Simulation summary

Ni3Sn in P63/mmc, +1.6% biaxial strain in the (0001) plane | DFT (LDA) | calculated band gap 0.00 eV [measured: unstrained Ni3Sn (P63/mmc): band gap 0 eV (a metal, no gap)]
CaBiAsO$_{6}$ in P312, -0.5% biaxial strain in the (11-20) plane | DFT-r2SCAN | calculated band gap 2.21 eV
ThCr2Si2-type SrCo$_{2}$Si$_{2}$, -1% biaxial strain in the (001) plane | DFT-HSE06 | calculated band gap 0.00 eV
BaGe2Si2 in P-3m1 | SCAN+rVV10 | calculated band gap 0.00 eV
GeSbF5 in C2/c | sX-LDA | calculated band gap 3.29 eV
titanium hafnium vanadium germanide (Ti$_{2}$HfVGe$_{2}$) in P-4m2 | vdW-DF3-opt2 | calculated band gap 0.00 eV
ZrOTe in P4/nmm | DFT-HSE06 | calculated band gap 1.39 eV
lutetium copper oxide (LuCuO$_{2}$) in R-3m, +1% biaxial strain in the (10-10) plane | B3PW91 | calculated band gap 4.12 eV